DFT results

Task: estimate the HSE06 result for a sheet of GeSe (+1% uniaxial strain in its plane, at right angles to a shortest lattice vector).
Answer: calculated bandgap energy 1.26 eV

Q: What does HSEsol give for Sc<sub>5</sub>C<sub>3</sub>N (P6<sub>3</sub>mc, No. 186) (under an applied pressure of 6 GPa)?
A: The calculated bandgap energy is 0.23 eV.

Task: estimate the WC result for YSc<sub>2</sub>In<sub>2</sub>N<sub>5</sub> (R3m, No. 160) (+3% equibiaxial strain in (0001)).
Answer: calculated bandgap energy 1.26 eV

Task: estimate the HSE06+D3(BJ) result for ZB GaAs.
Answer: calculated bandgap energy 1.06 eV
As measured, it has a band gap of 1.42 eV (zincblende, 300 K, spectroscopic ellipsometry).

Q: What does PBEsol give for Ta<sub>3</sub>Nb<sub>3</sub>Ge<sub>2</sub> (R32, No. 155) ([0001] axis strained by +1.5%, remaining dimensions unchanged)?
A: The calculated bandgap energy is 0.00 eV.

Q: What does PBE0 give for alpha-HFeO<sub>2</sub> (uniaxially strained by +1.5% along [100])?
A: The calculated bandgap energy is 4.15 eV.

Task: estimate the r²SCAN result for alpha-PbF<sub>2</sub> (Pnma, No. 62) (+1% equibiaxial strain in (010)).
Answer: calculated bandgap energy 4.81 eV
Experimentally, unstrained PbF2 (Fm-3m) has a band gap of 5.84 eV (298 K, reflectance).

Task: estimate the GW (G0W0 from PBE) result for half-Heusler TiCoAs.
Answer: calculated bandgap energy 1.53 eV

Q: What does PBEsol give for La<sub>2</sub>TiCoO<sub>6</sub> (Fm-3m, No. 225) (under an applied pressure of 8 GPa)?
A: The calculated bandgap energy is 0.00 eV.

Task: estimate the PBEsol result for cubic Li<sub>3</sub>Bi.
Answer: calculated bandgap energy 0.40 eV
In experiments on Li3Bi (Fm-3m), the band gap is 0.7 eV (thermal gap).

Q: What does r2SCANh give for BiIn<sub>2</sub>GaO<sub>6</sub> (R3, No. 146)?
A: The calculated bandgap energy is 2.88 eV.

Q: What does PBEsol+D3(BJ) give for Mg<sub>3</sub>ZnSn<sub>2</sub>O<sub>8</sub> (R-3m, No. 166)?
A: The calculated bandgap energy is 1.24 eV.

Q: What does GW (G0W0 from PBE) give for antifluorite K<sub>2</sub>Se?
A: The calculated bandgap energy is 3.94 eV.

Q: What does LAK give for Hf<sub>2</sub>CN (R-3m, No. 166) (+0.5% equibiaxial strain in (0001))?
A: The calculated bandgap energy is 0.00 eV.

Task: estimate the r²SCAN result for TiWO<sub>5</sub> (I4mm, No. 107).
Answer: calculated bandgap energy 1.09 eV

Q: What does WC give for Sn3SiC4 (P-43m)?
A: The calculated bandgap energy is 1.56 eV.

Task: estimate the LDA result for Y<sub>2</sub>Sc<sub>5</sub>InN<sub>8</sub> (Cmmm, No. 65) (sheared by +0.75% between the [010] and [001] axes).
Answer: calculated bandgap energy 0.37 eV

Task: estimate the PW91 result for PtCuAl<sub>2</sub> (P2/m, No. 10) (-3% equibiaxial strain in (001)).
Answer: calculated bandgap energy 0.00 eV

Task: estimate the PBE result for InGaAsSb (Pmm2) (-1.2% uniaxial strain along [100]).
Answer: calculated bandgap energy 0.00 eV

Q: What does TPSS give for NaMoO<sub>2</sub> (R-3m, No. 166)?
A: The calculated bandgap energy is 0.00 eV.

Q: What does HSE06 give for HfSiO4 (R-3m)?
A: The calculated bandgap energy is 3.17 eV.
Experiment gives HfSiO4 (amorphous) a band gap of 6.0 eV.

Task: estimate the LDA result for MgGeTe<sub>3</sub> (Pm, No. 6) (-1.2% equibiaxial strain in (001)) (remark: doubtful: the gap is so narrow that the bands may be crossed or inverted).
Answer: calculated bandgap energy 0.13 eV

Q: What does TPSS give for HfMoCN (P3m1) (+1.5% biaxial strain in the (0001) plane)?
A: The calculated bandgap energy is 0.00 eV.

Task: estimate the HSE06@PBE result for Cs<sub>6</sub>OCl<sub>4</sub> (R-3c, No. 167) (at the lattice parameters of Cs<sub>6</sub>OBr<sub>4</sub>).
Answer: calculated bandgap energy 3.52 eV